Simulation summary

IrAl2 (Pnma)
functional: r²SCAN
magnetic moment: 0.00 μ_B/atom

CaPd3Au2 (P6/mmm)
functional: r²SCAN
density ρ: 11.00 g cm⁻³
energy relative to the most stable decomposition products: -5 meV per atom
atomization energy per atom: 4.02 eV atom⁻¹
total density of states (TDOS) at EF: 0.45 per eV per atom

Mg(CH5N3)6(BH4)2 (R-3)
functional: r2SCAN+rVV10
formation energy per atom: -0.29 eV atom⁻¹

monoclinic BiSb15Br48 (Cm, No. 8)
functional: HSE06+D3
calculated band gap: 3.77 eV

orthorhombic Y-Ag-Al compound Y3Ag2Al3 (Cmcm, No. 63), He_i defect
functional: r²SCAN
change in total cell magnetisation on addition of one helium atom: 0.00 μ_B

monoclinic BaI2·2H2O (C2/c, No. 15)
functional: an estimate of Ce³⁺'s light (PBEsol ΔSCF and a learned potential's force constants)
estimated Stokes shift of the Ce³⁺ emission: 0.53 eV
estimated bandwidth of each component of the Ce³⁺ emission doublet at room temperature: 282 meV

Pt2NiGe (Fmmm)
functional: r²SCAN
rigidity modulus: 62 GPa
E-modulus: 169 GPa

rock-salt CaSe (Fm-3m, No. 225)
functional: r2SCAN+rVV10
V/N: 25.8 Å³/atom

cubic Zr3BiN (zirconium bismuth nitride) (Pm-3m, No. 221), (100) surface plane
functional: r²SCAN
specific surface energy: 0.84 J m-2

LiCaAlF6 (LiCAF)
functional: r²SCAN
magnetic moment: 0.00 μ_B/atom

monoclinic VP4 (vanadium phosphide) (C2/c, No. 15)
functional: r²SCAN
formation energy per atom: -0.45 eV atom⁻¹

L12 MnZn3 (Pm-3m)
functional: r²SCAN
magnetic moment: 0.00 μ_B/atom